Simulation summary

- SrZnO2 (strontium zinc oxide) (R-3m, no. 166), (10-10)-plane biaxial strain: +2%: r2SCAN+D4 volume 18.9 Å³/atom; vs experiment: unstrained SrZnO2 (Pnma): volume 13.90 Å³/atom (diffraction)
- Sc2YN3 (P-3m1): DFT (LDA) volume 11.9 Å³/atom
- BaAu2SiTe4 (I222, no. 23): DFT (r2SCAN) volume 33.7 Å³/atom
- sodium strontium osmium oxide Na2SrOsO6 (Fm-3m, no. 225): hybrid DFT (HSE06) volume 15.3 Å³/atom
- Ta-Al compound Ta3Al (Cmcm, no. 63): DFT (LDA) volume 16.7 Å³/atom
- TaGeSi (Cmmm): hybrid DFT (HSE06) volume 15.3 Å³/atom
- zinc-blende CdSe (F-43m): hybrid DFT (HSE06) volume 29.0 Å³/atom; vs experiment: CdSe (P63mc): volume 28.05 Å³/atom (diffraction)
- CdAl2O4 (cadmium aluminate) (Pnma, no. 62): DFT (r2SCAN) volume 9.4 Å³/atom
- potassium tantalum niobium oxide K2TaNbO6 (Imm2, no. 44): DFT (r2SCAN) volume 12.8 Å³/atom
- lithium rhenium oxide Li3ReO4 (I-42m, no. 121), at 10 GPa: DFT (LDA) volume 9.1 Å³/atom
- Ca5STe4 (I-4m2, no. 119): DFT (r2SCAN) volume 38.6 Å³/atom
- Pd-Ag compound Pd5Ag (P4/mmm, no. 123): DFT (r2SCAN) volume 15.3 Å³/atom
- pyrite-type ruthenium disulphide (Pa-3, no. 205), at 6 GPa: PET-OMAD-S (machine-learned potential) volume 14.0 Å³/atom; vs experiment: RuS2 (Pa-3) at ambient pressure: volume 14.72 Å³/atom (diffraction)
- In3NSb2 (P3m1, no. 156): PET-OMat-S (machine-learned potential) volume 29.1 Å³/atom
- sodium copper selenide NaCuSe (Cmcm, no. 63), at 6 GPa: r2SCAN+D3(BJ)-ATM volume 18.1 Å³/atom; vs experiment: NaCuSe (P4/nmm) at ambient pressure: volume 19.11 Å³/atom (diffraction)
- Na-Au-Zn-Sn compound NaAuZn2Sn (I4mm, no. 107): hybrid DFT (HSE06) volume 21.0 Å³/atom